DFT results

PBEsol, Reuss's bound, as under hydrostatic pressure run on orthorhombic Al2W3O12 finished: bulk modulus = 52 GPa
revTPSS run on cubic Pb (Fm-3m) finished: bulk modulus = 47 GPa; vs measured: bulk modulus 43 GPa (fcc)
HSEsol run on cubic CaB6 (Pm-3m) finished: bulk modulus = 158 GPa; vs measured: bulk modulus 170 GPa (powder, synchrotron XRD in a diamond anvil cell at room temperature)
LAK, Reuss's bound, as under hydrostatic pressure run on O3-LiCoO2 finished: bulk modulus = 153 GPa; vs measured: bulk modulus 149 GPa (powder, high-pressure X-ray diffraction)
rVV10 run on rhombohedral K2Mg(CO3)2 (R-3m) finished: bulk modulus = 66 GPa; vs measured: bulk modulus 57 GPa (single crystal, synchrotron single-crystal XRD in a diamond-anvil cell)
HSEsol run on zircon-type HoVO4 finished: bulk modulus = 154 GPa; vs measured: bulk modulus 143 GPa (powder, high-pressure X-ray diffraction in argon)
vdW-DF2, Reuss's bound, as under hydrostatic pressure run on matlockite-type PbBrF finished: bulk modulus = 29 GPa
DFT-PBE run on chalcopyrite AgGaS2 (I-42d) finished: bulk modulus = 61 GPa; vs measured: bulk modulus 67 GPa (chalcopyrite)